Computed values

When δ-TiH2 is calculated with SCAN, the unit-cell edge length a is 4.391 angstrom. Experimentally, it has a = 4.44 Å (fcc).
When rhombohedral Bi2Se3 in R-3m is calculated with BEEF-vdW, the single-crystal elastic constant C33 is 13.5 GPa, the single-crystal elastic constant C44 is 4.3 GPa and the single-crystal elastic constant C66 is 23.3 GPa.
When La3LuSe6 in Pnnm is calculated with HSEsol, the calculated smallest valence-to-conduction band separation at the same k-point is 0.87 eV. When La3LuSe6 (Pnnm) is measured, the band gap is 1.26 eV (powder, diffuse reflectance).
When FeSO4 in Pnma is calculated with optB86b-vdW, the Fe spin magnetic moment m_s is 3.31 μB. Experiment gives FeSO4 (CrVO4 type, Cmcm) an ordered moment of 4.1 μB (for Fe).
When MgFe2O4 in Imma is calculated with vdW-DF2 (remark: the same as without the splitting, since it is a metal in vdW-DF2), the highest Γ phonon frequency (with NAC) is 584 cm^-1.
When Pb7O4(BO3)Br3 in C2/c is calculated with MS2, the enthalpy of formation is -1.27 eV per atom.
When Th2Se5 in Pbcn is calculated with PBE0, the calculated E_g is 2.09 eV.
We ran DFT-r2SCAN on rocksalt UN and found that its cohesive energy (E_c) is 6.64 eV per atom. Experimentally, UN (Fm-3m) has a cohesive energy of 1286 kJ/mol (heats of formation).
When CsMnBr3 in P63/mmc is calculated with revTPSS, the Mn spin magnetic moment m_s is 4.39 μB. Experimentally, it has an ordered moment of 3.5 μB (CsNiCl3 type, for Mn, 4.5 K).
When brownmillerite-type Sr2Co2O5 in Ima2 is calculated with HSE06+D3, the calculated smallest valence-to-conduction band separation at the same k-point is 2.66 eV.
When C15 TaCo2 is calculated with optB88-vdW, the unit-cell edge length a is 6.710 angstrom. Measurements on TaCo2 (Fd-3m) find a = 6.761 Å (C15, 298 K).
We ran r2SCAN+U on CuAs2O4 in P42/mbc (remark: the highest polar mode's) and found that its TO phonon wavenumber at the Brillouin zone centre is 751 cm^-1.
We ran HSE06+D3 on rock-salt ThC in Fm-3m and found that its cell volume per atom is 18.5 Å³/atom.
We ran PBE0 on Fe2(SeO3)3 in P63/m (remark: in its own antiferromagnetic order) and found that its net magnetic moment μ is 0.00 μB/atom.
We ran PBE+D3 on lithiophilite (LiMnPO4) (remark: D3 may have made this false) and found that its static dielectric constant ε_0 is 10.3.
We ran PBE+D3 on Rb2Cu2TiS4 in P42/mcm and found that its cell volume per atom is 22.3 Å³/atom. Experimentally, it has a volume of 22.95 Å³/atom (153 K, diffraction).